formula & symmetry & theory & a-axis lattice constant [Å] & b lattice parameter [Å] & lattice parameter c [Å] & β [degrees] & experimental value \\
\hline
CuNb3O8 & P21/c & LDA & 7.392 & 4.997 & 15.052 & 107.58 & a = 7.536 Å (powder X-ray diffraction, on the paper's own axes) \\